First-principles data

DFT-HSE06 run on sodium dititanate (C2/m) finished: theoretical least direct gap = 4.82 eV, density = 2.72 g/cm³, energy above competing phases = 46 meV/atom; vs measured: Na2Ti2O5 (orthorhombic): density = 3.42 g/cm³
DFT-r2SCAN run on LaBiAl2O6 (lanthanum bismuth aluminum oxide) (R3) finished: theoretical least direct gap = 4.01 eV
DFT-r2SCAN run on CuAl2VN4 (copper aluminum vanadium nitride) (I-4) finished: theoretical least direct gap = 1.67 eV
r²SCANh run on omeiite (OsAs2) (Pnnm) finished: theoretical least direct gap = 1.59 eV, theoretical band gap with spin-orbit coupling = 1.24 eV, density = 11.16 g/cm³, energy above competing phases = -212 meV/atom; vs measured: band gap = 0.9 eV (powder, 300 K, optical reflectance), density = 11.21 g/cm³ (omeiite)